Calculated properties

At the PET-OMAD-S (machine-learned potential) level, Al₆Sb₅As (Pm) shows a formation energy of -0.2 eV per atom.
At the MACE-MPA-0 (machine-learned potential) level, CoNiCu (C2) shows a volume of 11 Å³ per atom.
At the GGA-PBEsol level, BAlP₂ (R3m) shows a static dielectric constant of 11.
At the GGA-PBEsol level, MgGePb₂N₄ (Fmm2) shows a volume of 15 Å³ per atom.
When PbCl2 (Pnma) is measured, the volume is 25.91 Å³/atom (diffraction). According to GGA-PBEsol, PbCl2 (P42/mnm) has a volume of 33 Å³ per atom.
At the GGA-PBE level, ordered Mg₀.₇₅Hg₀.₂₅Te (P-43m) (at 2 GPa) shows a calculated smallest direct gap of 1.323 eV.
At the RPBE level, Al2PAs (R3m) shows a calculated smallest direct gap of 2.289 eV.
At the MACE-MPA-0 (machine-learned potential) level, ScSi₂TaO₈ (I-4m2) shows a shear modulus (Hill average) of 95.43 GPa, a Young's modulus (Hill average) of 248.0 GPa, an elastic constant C11 of 363.4 GPa, an elastic constant C12 of 78.40 GPa, an elastic constant C13 of 134.9 GPa and an elastic constant C33 of 456.5 GPa.
At the LDA level, 2H-WS2 (P63/mmc) shows an elastic constant C33 of 76.96 GPa, an elastic constant C44 of 28.29 GPa and a Poisson's ratio (Hill average) of 0.196.
According to PBE+U, Ca4Cr7O16 (Fmm2) has a magnetic moment of 0.0 μB per atom.
In the lab, CsICl2 (R-3m) shows a volume of 35.27 Å³/atom (diffraction). At the GGA-PBEsol level, CsICl2 (R-3m) shows a volume of 34 Å³ per atom.
At the TPSS level, K3Mo2O7I (P63/mmc) (remark: doubtful) shows an electron effective mass of 4.11 electron masses.
At the PET-MAD-S 1.6 (machine-learned potential) level, HfZrO4 (I41/a) (+1.6% uniaxial strain along [001]) shows an energy relative to the unstrained cell of 2.601 meV/atom and a uniaxial stress, positive in tension of 4.459 GPa.
According to GGA-PBEsol, gadolinium cobalt boride (GdCo₃B₂) (P6/mmm) (uniaxially strained by -3% along [0001]) has a density of states within about 0.2 eV of the Fermi level of 0.565 states/eV per atom, a spin polarisation near the Fermi level of -0.93 %, a largest spin moment on one atom of 6.777 μB and a uniaxial stress, positive in tension of -6.808 GPa.
According to GGA-PBEsol, SnGeSi₂O₈ (Cmm2) ((001) biaxial strain, ε = -3%) has a hole mass (harmonic mean over directions) of 1.304 m_e, an energy relative to the unstrained cell of 23.96 meV/atom and a mean in-plane stress, positive in tension of -14.41 GPa.
As measured, CsAu (CsCl type, Pm-3m) at ambient pressure has a = 4.263 Å and a density of 7.065 g/cm³. According to r²SCAN, B2 CsAu (at 1 GPa) has a lattice constant a of 4.195 Å, a density of 7.422 g/cm³, a mean distance to the nearest neighbour of 3.633 Å, a shortest distance from Au to its first shell of neighbours of 3.633 Å, a longest distance from Au to its first shell of neighbours of 3.633 Å and a change in volume of -5.928 %.
According to GGA-PBE, AuAlAsI (R3m) has a formation energy of -0.3 eV per atom.
At the r²SCAN level, the Ni-Ru compound NiRu₂ (P-3m1) shows a density of states within about 0.2 eV of the Fermi level of 1.359 states/eV per atom.
According to PET-MAD-S 1.6 (machine-learned potential), ordered W₀.₇₅Mo₀.₂₅O₃ (Pmm2) ((001) biaxial strain, ε = +0.8%) has a volume of 14 Å³ per atom.
According to GGA-PBE, the Ta-Mo compound TaMo (Pm-3m) has a formation energy of -0.2 eV per atom.
At the GGA-PBE level, Co5B2Si (I4/mcm) shows a largest spin moment on one atom of 0.840 μB.
According to r²SCAN, lead zirconium tin oxide (Pb₃Zr₂SnO₉) (Pm) has a hole mass (harmonic mean over directions) of 0.829 m_e.
According to LDA, Cu₂Al₂SSe₃ (C2) has an electron effective mass of 0.14 electron masses.
According to optB88-vdW, SrCaPb2O6 (I-42m) has an electron effective mass of 0.16 electron masses.